DFT-r2SCAN gives NbPd₂ intermetallic (space group No. 69) a DOS within ~0.4 eV of EF of 0.605 states/eV per atom, an isotropic shear modulus μ (Hill approximation) of 46.44 GPa, an E_Hill of 129.7 GPa, an isotropic Poisson ratio (VRH) of 0.396, a longitudinal sound velocity vl (polycrystalline) of 5.037 km s⁻¹ and an aggregate shear-wave velocity VS of 2.089 km s⁻¹.
BLYP predicts that a neutral S vacancy in YAlO2S (space group P4mm) (40-atom cell, from the pure elements) (remark: doubtful: it includes the strain energy of another functional's geometry) has a formation enthalpy of 4.16 eV.
WC predicts that the (010) surface of KTlCu2Cl4 (space group I222) (11.0 Å film) (remark: doubtful: it includes the strain energy of another functional's geometry) has a surface energy γ of 0.19 J m⁻².
DFT-r2SCAN gives La2Pd4As3Te (space group P-4m2) a ΔEf of -0.95 eV atom⁻¹.
vdW-DF-C09 gives the (010) face of AgCuAl intermetallic (space group No. 11) (6.6 Å film) a surface energy γ of 1.43 J m⁻².
DFT-HSE06 predicts that the (001) face of YbNi₄As₂ (ytterbium nickel arsenide) (space group No. 136) (7.4 Å film) has a calculated bandgap energy of 0.00 eV. In experiments on bulk YbNi4As2 (P42/mnm), the band gap is 0 eV (a metal, no gap).
rev-vdW-DF2 predicts that FeCo5 (space group P4/mmm) has a total magnetic moment per atom of 1.73 μB/atom.
DFT-HSE06 gives the (100) surface of CaNiGe (space group P4/nmm) (8.3 Å film) a calculated bandgap energy of 0.00 eV.
DFT (LDA) predicts that Mg₂SbAsSe₆ (space group No. 146) (remark: doubtful) has a directional harmonic mean hole mass ⟨1/mh*⟩⁻¹ of 0.407 m_0.
optB88-vdW predicts that the point defect Si_As in aluminum arsenide (AlAs) (space group No. 136) (1 in 16) has a calculated widest DOS gap near the Fermi level EF of 1.172 eV and a calculated energy separation between the highest filled and lowest empty states of 0.000 eV. In the lab, undoped AlAs (zincblende, F-43m) shows a band gap of 2.15 eV (300 K, indirect).
DFT-PBEsol predicts that the (001) surface of Nb2Co7 (space group C2/m) (5.8 Å film) has a mean nearest-neighbour (NN) spacing of 2.421 Å, a separation of the film's two opposite outermost atomic planes of 4.039 Å and a shortest interatomic distance of 2.257 Å.
HSE06@PBE gives the (110) antifluorite lithium sulfide surface (16.0 Å film) a VBM depth below vacuum of 6.10 eV.